Computed values

crystal	space group	functional	remark	result	lab value
Mn₃Al₂Si₃O₁₂ garnet	-	HSE06+D3	D3 may have made this false	Mn spin magnetic moment m_s 4.34 μ_B	-
MnBr₂	P3̄m1	revPBE+D3	D3 may have made this false	Mn spin magnetic moment m_s 4.38 μ_B	ordered moment 5 μB (CdI2 type, for Mn)
Mn₃B₄	Immm	LDA	-	Mn spin magnetic moment m_s 1.29 μ_B	ordered moment 0.44 μB (powder, for Mn, Mn at 4(g) site, neutron diffraction)
scacchite (MnCl2)	R-3m	r²SCAN+D4	-	Mn spin magnetic moment m_s 4.44 μ_B	-
MnGeP2	I-42d	HSEsol	-	Mn spin magnetic moment m_s 4.14 μ_B	-
perovskite RbMnF3	Pm-3m	HSE06	-	Mn spin magnetic moment m_s 4.28 μ_B	-
half-Heusler MnIrSn	-	HSE06	-	Mn spin magnetic moment m_s 4.20 μ_B	-
Heusler-type Mn₃Si	-	OFR2	-	Mn spin magnetic moment m_s 2.45 μ_B	ordered moment 0.19 μB (D0_3, for Mn, 4.2 K, B/D sites)
ZnMn2O4	I41/amd	optB86b-vdW	-	Mn spin magnetic moment m_s 3.08 μ_B	-
MnPd	Pm3̄m	r²SCAN+D4	-	Mn spin magnetic moment m_s 4.10 μ_B	MnPd (CuAuI type, P4/mmm): ordered moment 4.4 μB (for Mn, 298 K, neutron diffraction)
L21 Cu₂MnAl	-	vdW-DF-cx	-	Mn spin magnetic moment m_s 3.30 μ_B	ordered moment 4 μB (Heusler, for Mn)
helvine (Be₃Mn₄Si₃O₁₂S)	-	optB86b-vdW	-	Mn spin magnetic moment m_s 3.91 μ_B	-
MnSn₂	I4/mcm	RPBE	-	Mn spin magnetic moment m_s 2.95 μ_B	ordered moment 2.3 μB (tetragonal, for Mn, neutron diffraction)
Mn₁₅Si₂₆	I4̄2d	rev-vdW-DF2	-	Mn spin magnetic moment m_s 0.00 μ_B	-
BaMnF₄	Cmc2₁	HSE06	-	Mn spin magnetic moment m_s 4.22 μ_B	ordered moment 4.8 μB (for Mn, neutron diffraction)
AlB2-type MnB₂	P6/mmm	rVV10	-	Mn spin magnetic moment m_s 2.11 μ_B	ordered moment 2.6 μB (powder, for Mn, neutron diffraction)
La4Cu6MnS10	P-1	SCAN	-	Mn spin magnetic moment m_s 4.33 μ_B	-
alabandite (MnS)	-	revTPSS	-	Mn spin magnetic moment m_s 4.14 μ_B	ordered moment 5 μB (α, for Mn, low temperature, neutron diffraction)
Mn₂ZnAs₂	P3̄m1	BLYP	-	Mn spin magnetic moment m_s 3.68 μ_B	-
MnSiO3	P21/c	BLYP	-	Mn spin magnetic moment m_s 3.79 μ_B	-
Heusler Mn2VGa	Fm-3m	PBE	-	Mn spin magnetic moment m_s 1.40 μ_B; V spin magnetic moment m_s 0.77 μ_B	ordered moment 1.28 μB (for Mn, with roughly 8% anti-site disorder, at 6 K, by neutron diffraction), ordered moment 0.71 μB (for V, 295 K, neutron diffraction at room temperature)
Bi₂MnTe₄	R3̄m	revPBE+D3	D3 may have made this false	Mn spin magnetic moment m_s 4.16 μ_B	ordered moment 4.04 μB (for Mn, 10 K, neutron powder diffraction)
mullite-type BiMn₂O₅	-	BLYP	-	Mn spin magnetic moment m_s 3.02 μ_B	-
MnPS₃	C2/m	MS2	-	Mn spin magnetic moment m_s 4.32 μ_B	ordered moment 4.43 μB (monoclinic layered, antiferromagnetic, for Mn, neutron powder diffraction)